orthorhombic CaCu2ZrO4 in No. 57
functional: HSE06
theoretical smallest valence-to-conduction band separation at the same k-point: 3.53 eV
theoretical SOC-corrected band gap: 3.51 eV

SrBe3O4 in P-62c
functional: HSE06
theoretical smallest valence-to-conduction band separation at the same k-point: 5.73 eV

tetragonal Tl2InGaTe4 in No. 121
functional: HSE06
theoretical smallest valence-to-conduction band separation at the same k-point: 1.02 eV
theoretical SOC-corrected band gap: 0.81 eV
measured: Tl2InGaTe4 (alloy, I4/mcm): band gap = 0.88 eV (photocurrent spectrum)

trigonal Al2Si2O7 in No. 162
functional: HSE06
theoretical smallest valence-to-conduction band separation at the same k-point: 7.77 eV

monoclinic KGaZrSe4 in No. 12
functional: HSE06
theoretical smallest valence-to-conduction band separation at the same k-point: 1.75 eV
theoretical SOC-corrected band gap: 1.62 eV
crystal density: 4.05 g/cm3
E_hull (compound itself excluded from the hull): 84 meV/atom

tetragonal CuGaO2 in No. 122
functional: HSE06+D3
theoretical smallest valence-to-conduction band separation at the same k-point: 0.53 eV
theoretical SOC-corrected band gap: 0.50 eV
crystal density: 5.93 g/cm3
E_hull (compound itself excluded from the hull): 155 meV/atom
measured: CuGaO2 (R-3m): density = 6.034 g/cm³ (X-ray); CuGaO2 (Pna21): optical gap = 1.47 eV (at an unstated temperature, by diffuse reflectance, on a powder), band gap = 1.47 eV (powder, diffuse reflectance absorption edge)

hexagonal MgBe3S4 in No. 186
functional: HSE06
theoretical smallest valence-to-conduction band separation at the same k-point: 5.09 eV
crystal density: 2.29 g/cm3
E_hull (compound itself excluded from the hull): 71 meV/atom

rhombohedral Sc2Se3 in No. 166
functional: HSE06
theoretical smallest valence-to-conduction band separation at the same k-point: 2.74 eV
theoretical SOC-corrected band gap: 1.95 eV
measured: Sc2Se3 (Fddd): band gap = 2.13 eV

La3Bi2Ga3O12 in P1
functional: r2SCAN
theoretical smallest valence-to-conduction band separation at the same k-point: 3.34 eV

orthorhombic BaPdSe in No. 63
functional: r2SCANh
theoretical smallest valence-to-conduction band separation at the same k-point: 0.94 eV
theoretical SOC-corrected band gap: 0.92 eV
crystal density: 6.42 g/cm3
E_hull (compound itself excluded from the hull): 163 meV/atom

orthorhombic Rb2Li2BaNiAs2S2 in No. 51
functional: r2SCANh
theoretical smallest valence-to-conduction band separation at the same k-point: 1.31 eV
theoretical SOC-corrected band gap: 1.24 eV
crystal density: 4.05 g/cm3
E_hull (compound itself excluded from the hull): 52 meV/atom

tetragonal Sb2O5 in No. 136
functional: HSE06
theoretical smallest valence-to-conduction band separation at the same k-point: 3.27 eV
theoretical SOC-corrected band gap: 3.23 eV
crystal density: 5.69 g/cm3
E_hull (compound itself excluded from the hull): 15 meV/atom
measured: Sb2O5 (C2/c): density = 6.7 g/cm³; Sb2O5 (phase not stated): band gap = 3.0 eV (anodic passive film on the metal)

monoclinic NaSr3GaSbAsTe2 in No. 14
functional: HSE06
theoretical smallest valence-to-conduction band separation at the same k-point: 1.68 eV
theoretical SOC-corrected band gap: 1.52 eV

tetragonal AgCuAuTaTe4 in No. 111
functional: HSE06
theoretical smallest valence-to-conduction band separation at the same k-point: 1.71 eV
theoretical SOC-corrected band gap: 1.36 eV

tetragonal Ba2HgSe2 in No. 132
functional: HSE06
theoretical smallest valence-to-conduction band separation at the same k-point: 1.75 eV
theoretical SOC-corrected band gap: 1.56 eV

trigonal GeS2 in No. 165
functional: HSE06
theoretical smallest valence-to-conduction band separation at the same k-point: 1.62 eV

RbKSe2 in P-62m
functional: HSE06
theoretical smallest valence-to-conduction band separation at the same k-point: 2.19 eV
theoretical SOC-corrected band gap: 1.72 eV

trigonal GaCrSe3 in No. 159
functional: HSE06
theoretical smallest valence-to-conduction band separation at the same k-point: 1.78 eV

MgCd2Se3 in Cmc21
functional: HSE06
theoretical smallest valence-to-conduction band separation at the same k-point: 2.29 eV
theoretical SOC-corrected band gap: 2.15 eV

Co2Cr3O12 in Pbcn
functional: HSE06
theoretical smallest valence-to-conduction band separation at the same k-point: 2.78 eV

triclinic SiO2 in No. 2
functional: HSE06
theoretical smallest valence-to-conduction band separation at the same k-point: 7.41 eV
measured: SiO2 (P42/mnm): optical gap = 8.75 eV (single crystal, 290 K, optical absorption threshold)

monoclinic Na11AgBiNb3O16 in No. 8
functional: r2SCANh
theoretical smallest valence-to-conduction band separation at the same k-point: 2.35 eV
E_hull (compound itself excluded from the hull): 18 meV/atom

MgWN2 in P-6m2
functional: HSE06
theoretical smallest valence-to-conduction band separation at the same k-point: 2.18 eV
theoretical SOC-corrected band gap: 1.19 eV

monoclinic SrCa3Mn8O16 in No. 6
functional: HSE06
theoretical smallest valence-to-conduction band separation at the same k-point: 3.19 eV
crystal density: 4.86 g/cm3
E_hull (compound itself excluded from the hull): 48 meV/atom

monoclinic Y11Ga20CrO48 in No. 5
functional: r2SCANh
theoretical smallest valence-to-conduction band separation at the same k-point: 3.86 eV
crystal density: 5.79 g/cm3
E_hull (compound itself excluded from the hull): 23 meV/atom

(NH4)3RbSn4Cl12 in P1
functional: HSE06
theoretical smallest valence-to-conduction band separation at the same k-point: 4.03 eV
theoretical SOC-corrected band gap: 3.86 eV

tetragonal Pb2HfO6 in No. 136
functional: HSE06
theoretical smallest valence-to-conduction band separation at the same k-point: 2.10 eV

rhombohedral ZnGaON in No. 160
functional: HSE06
theoretical smallest valence-to-conduction band separation at the same k-point: 2.52 eV
theoretical SOC-corrected band gap: 2.51 eV

CsIn2Te4 in C2/m
functional: HSE06
theoretical smallest valence-to-conduction band separation at the same k-point: 0.52 eV

monoclinic LiSr2Mg2AlN4 in No. 14
functional: HSE06
theoretical smallest valence-to-conduction band separation at the same k-point: 3.03 eV
theoretical SOC-corrected band gap: 3.03 eV

trigonal Li2Be7Nb2O11 in No. 156
functional: HSE06
theoretical smallest valence-to-conduction band separation at the same k-point: 2.90 eV
theoretical SOC-corrected band gap: 2.65 eV

Li2BaGe2N4 in P4/m
functional: r2SCANh
theoretical smallest valence-to-conduction band separation at the same k-point: 2.28 eV
crystal density: 5.35 g/cm3
E_hull (compound itself excluded from the hull): 146 meV/atom